Computed values

## ordered Hg0.2Zn0.8S0.6Te0.4 (R3m, no. 160)
SevenNet-l3i5 (machine-learned potential) results
average volume per atom: 25.4 Å^3/atom

## CoRh3As4P4 (P1)
DFT-PBEsol results
average volume per atom: 15.5 Å^3/atom

## NbVO5 (P-1, no. 2)
DFT-HSE06 results
average volume per atom: 13.0 Å^3/atom

## ZrRuAl (Cmcm, no. 63)
DFT-r2SCAN results
average volume per atom: 17.1 Å^3/atom

## RuIr (I4_1/amd, no. 141)
PET-MAD-S 1.6 (machine-learned potential) results
average volume per atom: 13.9 Å^3/atom

## SrAu2Sn2 (P2_1/m, no. 11)
DFT-PBEsol results
average volume per atom: 24.6 Å^3/atom

## Cd2SnSe4 (I-4)
PET-OMAD-S (machine-learned potential) results
average volume per atom: 27.7 Å^3/atom

## SrPo (Fm-3m)
DFT-HSE06 results
average volume per atom: 40.1 Å^3/atom
observed: volume 39.23 Å³/atom (diffraction)

## Ti4NbVSi4 (P4/m)
DFT-r2SCAN results
average volume per atom: 14.9 Å^3/atom

## Zr3Pt2PdAlIn2 (Amm2, no. 38)
MACE-MPA-0 (machine-learned potential) results
average volume per atom: 19.2 Å^3/atom

## ordered Al2Te1.5S1.5 (Cm, no. 8)
DFT-HSE06 results
average volume per atom: 28.1 Å^3/atom

## ZnNbF6 (P312)
SevenNet-0 (machine-learned potential) results
average volume per atom: 13.8 Å^3/atom

## PtNi2B (Cmcm)
r2SCAN+rVV10 results
average volume per atom: 10.3 Å^3/atom

## BaSr2TeS2 (Cc, no. 9)
MACE-MPA-0 (machine-learned potential) results
average volume per atom: 33.4 Å^3/atom

## PdAu2Sn4 (C2/m, no. 12)
MACE-MPA-0 (machine-learned potential) results
average volume per atom: 23.8 Å^3/atom

## Hf4RuRh (P4/mmm)
DFT-PBEsol results
average volume per atom: 18.1 Å^3/atom